Computed values

hexagonal Mg3O2(TeO3) [P6_3mc, no. 186] by r2SCAN+rVV10 → calculated bandgap 3.20 eV
monoclinic BaCa2LaMnFeNb2O12 [Cc, no. 9] by hybrid DFT (HSE06) → calculated bandgap 1.95 eV
orthorhombic Zn2GaO2(AsO4) [Cmcm, no. 63] by r2SCAN+rVV10 → calculated bandgap 2.07 eV
tetragonal RbF (rubidium fluoride) [I4_1/amd, no. 141] by r2SCAN+rVV10 → calculated bandgap 6.31 eV [measured: RbF (Fm-3m): band gap 10.3 eV]
triclinic K3Na(SeS)(CO3) [P1, no. 1] by hybrid DFT (HSE06) → calculated bandgap 2.84 eV
Cs2TlGeTe4 [C2] by hybrid DFT (HSE06) → calculated bandgap 0.77 eV
tetragonal Hf2TiNbGa2 [P-4m2, no. 115] by DFT (r2SCAN) → calculated bandgap 0.00 eV
Sc2InN3 [Cmc21] by DFT (r2SCAN) → calculated bandgap 2.86 eV
orthorhombic BiCo2GaO5 [Aem2, no. 39] by r2SCAN+U+rVV10 → calculated bandgap 1.46 eV
rhombohedral CdCN2 (cadmium carbodiimide) [R-3m, no. 166] by hybrid DFT (HSE06) → calculated bandgap 3.63 eV
Nb [Pm-3n] by DFT (r2SCAN) → calculated bandgap 0.00 eV [measured: Nb (phase not stated): band gap 0 eV (a metal, no gap)]
orthorhombic Cs2Co2O5 [Cmcm, no. 63] by hybrid DFT (HSE06) → calculated bandgap 2.88 eV